Computed values

vdW-DF gives a neutral Zr vacancy in ZrTa2Si6 (space group C222) (36-atom cell, from the pure elements) (remark: doubtful: it includes the strain energy of another functional's geometry) an E_form of 3.25 eV. PBEsol gives Sr4Pt3AuAs4 (space group Pmm2, #25) (remark: doubtful) an average DOS within approximately ±0.4 eV of the Fermi level of 0.429 states/eV per atom. PBE gives the (010) surface plane of In3GaP2As2 (space group Cm, #8) (8.3-Å-thick slab) a VBM depth below vacuum of 5.15 eV. PET-OMAD-S (machine-learned potential) predicts that HfZr3CN3 (space group Amm2, #38) has a volume of 11.9 Å3/atom. PBE predicts that a nanosheet of SnGeSeTe (space group Pm, #6) (1 layer thick) (remark: doubtful) has an electron affinity of 3.38 eV. r2SCAN gives Ni substituting for Mn (NiMn) in rutile manganese difluoride (site fraction 1/8) (remark: doubtful) an energy of substitution of 2.02 eV. rev-vdW-DF2 gives a nanosheet of Hf2SnS6 (space group C2/m, #12) (1 layer thick) a cleavage energy E_cl of 0.30 J/m^2. revPBE predicts that the (100) surface of rutile SnO2 (space group P42/mnm) (7.2 Å film) has a VBM depth below vacuum of 7.66 eV. Experimentally, SnO2 (P42/mnm) has an ionisation energy of 8.6 eV. r2SCAN+rVV10 predicts that a neutral Li vacancy in LiF (space group Fm-3m) (32-atom cell) has a net spin magnetisation per cell of 1 μ_B and a largest atomic spin magnetic moment of 0.091 μ_B. vdW-DF-cx gives the (001) surface of IrTe2 (space group Pa-3) (6.5 Å film) a calculated energy gap of 0.00 eV. In the lab, bulk IrTe2 (C2/m) shows a band gap of 0 eV (a metal, no gap). HSE03 gives a thin (11-20)-oriented layer of cadmium(II) sulfide (around 8 angstroms thick, outermost sulfur swapped out for selenium) a VBM depth below vacuum of 6.45 eV. PBE predicts that Cd substituting for In (CdIn) (next to 1 As and 3 Sb) in In3PAsSb (space group P3m1, #156) (site fraction 1/12) (remark: doubtful: the moment doesn't fit the electron count, so bands are partly filled on this k-mesh) has a net spin magnetisation per cell of 0.649 μ_B and a largest atomic spin magnetic moment of 0.175 μ_B.